First-principles data

rock-salt LaP (space group Fm-3m), under uniaxial strain of -1.5% in the [001] direction | PBE+D3 | average volume per atom 26.8 Å³ per atom; vs measured: unstrained LaP (Fm-3m): volume 27.18 Å³/atom (diffraction)